Computed values

According to r2SCAN meta-GGA, rhombohedral Cd3SSe2 (space group R3) ((0001) biaxial strain, ε = +3%) has a strain normal to the (0001) plane of -2.793 %. According to PET-OMAD-S (machine-learned potential), rhombohedral Zr3Si3N8 (space group R3) has a shear modulus (Hill average) of 75.63 GPa, a Young's modulus (Hill average) of 195.7 GPa, an elastic constant C11 of 255.9 GPa, an elastic constant C12 of 111.4 GPa, an elastic constant C13 of 90.41 GPa and an elastic constant C33 of 333.4 GPa. At the DFT (PBE) level, Au5Ag2 (space group R-3m) (+1.5% biaxial strain in the (0001) plane) shows a density of states within about 0.2 eV of the Fermi level of 0.290 states/eV per atom, an energy relative to the unstrained cell of 4.559 meV/atom and a mean in-plane stress, positive in tension of 2.461 GPa. At the DFT (PBEsol) level, rhombohedral Y2ScInN4 (space group R3m) shows an elastic constant C13 of 95.32 GPa, an elastic constant C33 of 339.9 GPa, an elastic constant C44 of 95.85 GPa, a Poisson's ratio (Hill average) of 0.250, a longitudinal speed of sound in a polycrystal of 7.207 km/s and a transverse speed of sound in a polycrystal of 4.161 km/s. At the DFT (PBEsol) level, Ba2ZrTiO6 (space group Fm-3m) shows a volume of 13.6 Å³ per atom. At the PBE+rVV10L level, Ni shows a net moment of 0.62 μB per atom. Measurements on it find a saturation moment per atom of 0.6043 μB. According to DFT (PBEsol), trigonal Pb2SnNb3O9 (space group P-3m1) ((0001) biaxial strain, ε = -0.8%) has a density of states within about 0.4 eV of the Fermi level of 0.357 states/eV per atom, an energy relative to the unstrained cell of 0.275 meV/atom and a mean in-plane stress, positive in tension of -0.390 GPa. According to DFT (PBEsol), orthorhombic NaAs (space group P212121) (external pressure of 3 GPa) has a mean electron mass of 0.26 electron masses. According to DFT (PBE), HfZrTiN3 (space group P3m1) (+1.5% biaxial strain in the (0001) plane, other dimensions held) has a mean distance to the nearest neighbour of 2.234 Å, a shortest distance from Zr to its first shell of neighbours of 2.280 Å and a longest distance from Zr to its first shell of neighbours of 2.335 Å. According to PBE0, TiZrS4 (space group P-3m1) has a calculated smallest direct gap of 1.829 eV. At the DFT-LDA level, rhombohedral Mn3SnO (space group R-3m) (remark: doubtful: it includes the strain energy of another functional's geometry) shows an energy of formation of -0.23 eV per atom. According to DFT (PBE), rhombohedral PbHgS2 (space group R3m) has a volume of 31.2 Å³ per atom. At the GLLB-SC level, trigonal ScGe2SbSe5 (space group P3m1) shows a hole mass (harmonic mean over directions) of 0.443 m_e. At the HSEsol level, trigonal Cu3In2GaO6 (space group P-3m1) shows a calculated band gap of 1.71 eV. According to DFT (PBE), WO3 (space group P-421m) has a volume of 14.3 Å³ per atom. When WO3 (P21/c) is measured, the volume is 13.22 Å³/atom (diffraction). At the DFT (PBEsol) level, Hf2ZrTiS8 (space group I-42m) shows an energy of formation of -1.31 eV per atom.